{"compound": "SnPt2SSe5", "system": "2D sheet, +1% uniaxial strain in its plane, at right angles to a shortest lattice vector, other dimensions held", "method": "GGA-PBEsol", "calculated band gap [eV]": 1.0}
{"compound": "BaCaMg4P4", "space_group": "P2/m", "system": "+2% biaxial strain in the (100) plane", "method": "HSE06@PBE", "calculated band gap [eV]": 1.9}
{"compound": "Ni2CuSb", "space_group": "Fm-3m", "method": "r²SCAN", "calculated band gap [eV]": 0.0}
{"compound": "Pb2ZrTiO6", "space_group": "P4/mmm, #123", "system": "on the lattice of Ba2ZrTiO6", "method": "GGA-PBEsol", "calculated band gap [eV]": 2.2}
{"compound": "TaVO5", "space_group": "Pmm2, #25", "system": "+4.5% shear strain between [010] and [001]", "method": "GGA-PBE", "calculated band gap [eV]": 0.9}
{"compound": "Li2ZrTeO6", "space_group": "R3", "method": "HSE06", "calculated band gap [eV]": 4.8, "measured": "band gap 4.08 eV"}
{"compound": "ScNb2", "space_group": "P63/mmc, #194", "method": "GGA-PBEsol", "calculated band gap [eV]": 0.0}
{"compound": "SnMgSTe", "space_group": "R3m, #160", "method": "HSE06@PBE", "calculated band gap [eV]": 0.5}
{"compound": "SnGeSi10", "space_group": "Cm, #8", "system": "-2% biaxial strain in the (100) plane", "method": "GLLB-SC", "calculated band gap [eV]": 0.7}
{"compound": "La2PbSnO6", "space_group": "R-3, #148", "system": "+2% biaxial strain in the (0001) plane, other dimensions held", "method": "LDA", "calculated band gap [eV]": 2.1}
{"compound": "VPtTe4", "space_group": "P2/m, #10", "system": "+1.5% uniaxial strain along [001]", "method": "LDA", "calculated band gap [eV]": 0.0}
{"compound": "AgPtCu2Al8", "space_group": "C222, #21", "method": "r²SCAN", "calculated band gap [eV]": 0.0}
{"compound": "KLaSiS4", "space_group": "P21/m, #11", "system": "+1.2% biaxial strain in the (001) plane", "method": "HSE06@PBE", "calculated band gap [eV]": 3.9}
{"compound": "PtBi2", "space_group": "I4/mmm", "system": "+2% biaxial strain in the (001) plane", "method": "PBE+D3(BJ)", "calculated band gap [eV]": 0.0, "measured": "unstrained PtBi2 (phase not stated): band gap 0 eV (a metal, no gap)"}
{"compound": "InGaP2", "space_group": "Amm2", "method": "HSE06@PBE", "calculated band gap [eV]": 1.6, "measured": "Ga0.5In0.5P (alloy, F-43m): band gap 1.98 eV"}
{"compound": "SiO2", "space_group": "P6222", "method": "HSE06", "calculated band gap [eV]": 7.5, "measured": "SiO2 (α-quartz, P3121): band gap 8.9 eV"}